Calculated properties

Fe4NbO8 (Cc)
functional: r2SCAN+U
formation energy: -2.00 eV/atom

Cs2NaCeF6 elpasolite
functional: DFT (r2SCAN)
bulk modulus: 36 GPa

AgAuSe (Pbcm)
functional: hybrid DFT (HSE06)
calculated band gap: 1.44 eV

La3C14 (C2/m, No. 12)
functional: DFT (r2SCAN)
formation energy: -0.19 eV/atom

NiVF8 (P-1, No. 2)
functional: r2SCAN+U
density: 3.33 g/cm³

KAsTeO6 (Imma)
functional: r2SCAN+rVV10
calculated band gap: 1.38 eV

BaCu2O2 (C222, No. 21)
functional: DFT (r2SCAN)
energy above competing phases: 34 meV/atom

CaSiB3 (P4/mbm, No. 127)
functional: DFT (r2SCAN)
density: 2.61 g/cm³
energy above competing phases: 56 meV/atom
cohesive energy: 5.47 eV/atom
states at Fermi level: 0.10 per eV per atom

YCo2H4 (I4_1/a, No. 88)
functional: DFT (r2SCAN)
largest atomic moment: 0.70 μB
magnetisation: 0.28 T
size of the spin polarisation at Fermi level: 9 %
lead of parallel spins over the best other order: 6 meV per magnetic atom

CuRhO(AsO4) (C2/c, No. 15)
functional: DFT (r2SCAN)
energy above competing phases: 35 meV/atom

Cs2SiF6 (Fm-3m)
functional: hybrid DFT (HSE06)
calculated band gap: 9.54 eV

VMoOsB6 (P3m1, No. 156), nonmagnetic calculation
functional: DFT (r2SCAN)
formation energy: -0.46 eV/atom

KBeAlF6 (C2)
functional: r2SCAN+rVV10
calculated least direct gap: 8.12 eV

Ra2YBiO6 (Fm-3m, No. 225), species: O2, start: crystal
functional: DFT (r2SCAN)
energy to give off O2: 4.45 eV per molecule
mass that the first step gives off as O2: 1.9 %

NaLiGeO3 (Pc, No. 7)
functional: DFT (r2SCAN)
volume: 12.2 Å³/atom

BaPbF6 (R-3m, No. 166)
functional: PBE0
calculated band gap: 6.30 eV

FeSiO3(OH) (Pm, No. 6)
functional: DFT (r2SCAN)
bulk modulus: 200 GPa

ZrTe3 (P21/m)
functional: r2SCAN+rVV10
formation energy: -0.83 eV/atom

ScCuAl2 (Cmcm, No. 63)
functional: DFT (r2SCAN)
calculated band gap: 0.00 eV

SrBe2N2 (I4/mcm, No. 140)
functional: hybrid DFT (HSE06)
calculated least direct gap: 3.18 eV
density: 3.77 g/cm³

NaAgPdBr6 (R3, No. 146)
functional: r2SCAN+rVV10
volume: 26.9 Å³/atom

YOsP (Pnma, No. 62)
functional: DFT (r2SCAN)
formation energy: -0.93 eV/atom

LiBa2AlO4 (I-4, No. 82)
functional: r2SCAN+U
magnetic moment: 0.00 μB/atom

Y2Co3Ni (R-3m, No. 166)
functional: DFT (r2SCAN)
density: 7.38 g/cm³
energy above competing phases: 33 meV/atom
cohesive energy: 4.69 eV/atom
states at Fermi level: 0.30 per eV per atom

CsBiF6 (Cmcm, No. 63)
functional: DFT (PBE)
volume: 36.8 Å³/atom
experiment: CsBiF6 (R-3): volume 18.78 Å³/atom (diffraction)

Ba2LaCuInO7 (I4mm, No. 107)
functional: DFT (r2SCAN)
density: 6.73 g/cm³
energy above competing phases: 53 meV/atom
cohesive energy: 5.12 eV/atom
states at Fermi level: 0.19 per eV per atom

CeMn2Si2 (I4/mmm, No. 139)
functional: DFT (PBE)
largest atomic moment: 1.82 μB
magnetisation: 0.00 T
size of the spin polarisation at Fermi level: 0.0 %
lead of parallel spins over the best other order: -14 meV per magnetic atom

NpOsPt (R3m)
functional: DFT (PBE)
volume: 18.4 Å³/atom

Si2BON3 (P61)
functional: DFT (r2SCAN)
volume: 9.9 Å³/atom

Cs2PbSn (Pmmn, No. 59)
functional: r2SCAN+rVV10
volume: 48.1 Å³/atom

ScMgSi (P4/nmm, No. 129)
functional: DFT (r2SCAN)
density: 2.81 g/cm³
cohesive energy: 3.92 eV/atom
states at Fermi level: 0.65 per eV per atom

BiHf2NbO8 (P1, No. 1)
functional: DFT (r2SCAN)
formation energy: -3.00 eV/atom